First-principles data

trigonal Co6Ir in P-3m1, No. 164 / PET-OMat-S (machine-learned potential) / shear modulus (Hill average) 102.3 GPa / Young's modulus (Hill average) 258.6 GPa / elastic constant C11 343.6 GPa / elastic constant C12 124.4 GPa / elastic constant C13 91.77 GPa / elastic constant C33 338.4 GPa
tetragonal Ti4Co5Ni in P4/mmm, No. 123, +0.8% uniaxial strain along [100] / GGA-PBE (remark: doubtful) / magnetic moment 0.37 μB/atom
trigonal CoCu2Al6 in P-3m1, No. 164 / PET-OMat-S (machine-learned potential) (remark: without LO-TO splitting) / highest zone-center phonon 316 cm-1
hexagonal EuGa2 in P6/mmm, No. 191 / GGA-PBEsol / magnetic moment 2.35 μB/atom
Mg5ZnSe6 in P4/mmm / PBE+U+D3(BJ) (remark: without LO-TO splitting) / highest zone-center phonon 279 cm-1
Heusler Co2MnGa in Fm-3m / GGA-PBE / lattice constant a 5.716 Å / density 8.626 g/cm³ / mean distance to the nearest neighbour 2.475 Å / shortest distance from Ga to its first shell of neighbours 2.475 Å / longest distance from Ga to its first shell of neighbours 2.475 Å [lab value: a = 5.77 Å (L21 full Heusler, 300 K, powder XRD)]
GeBi2STe3, nanosheet / LDA (remark: doubtful) / electron affinity 5.19 eV
tetragonal BaSrAl7Ge in P4mm, No. 99 / PBE+D3 / density of states within about 0.2 eV of the Fermi level 0.338 states/eV per atom